Ca2ScNbO6 (P4/mmm, No. 123); DFT (PBEsol); theoretical minimum direct band gap 1.371 eV
ordered W0.5Mo0.5Se2, two-dimensional (2D) nanosheet; DFT (PBE); electron affinity 3.61 eV
arsenic dioxide (P4_2/mnm, No. 136); MACE-MPA-0 (machine-learned potential); formation energy -1.03 eV atom⁻¹ [measured: As2O4 (phase not stated): formation enthalpy -734.8 kJ/mol (298 K)]
Ruddlesden–Popper Sr3V2O7; DFT (PBE); D(E) averaged from about 0.4 eV below to about 0.4 eV above EF 0.328 states/eV per atom; electron spin polarization in an energy window around EF 52.00 %; largest local spin magnetic moment μ_spin 0.767 Bohr magnetons
Mn4Zr3Si6 (I4/mmm, No. 139); DFT (PBE); formation energy -0.59 eV atom⁻¹
dhcp Al (P63/mmc), started as P63/mmc; DFT (PBEsol); mass per unit volume 2.758 g/cm^3; average nearest-neighbor distance 2.834 Å; lattice parameter along the a axis 2.834 Å; c 9.343 Å; closest interatomic contact involving aluminum 2.834 Å [measured: Al (fcc, Fm-3m): density 2.7 g/cm³]
NaCl-type silver monochloride, uniaxial strain ε = -0.75% along [110]; GFN1-xTB (tight binding); volume per atom 21.7 Å³/atom [measured: unstrained AgCl (Fm-3m): volume 21.33 Å³/atom (diffraction)]
Ge2As2Te5 (P-3m1, No. 164); rev-vdW-DF2; volume per atom 27.6 Å³/atom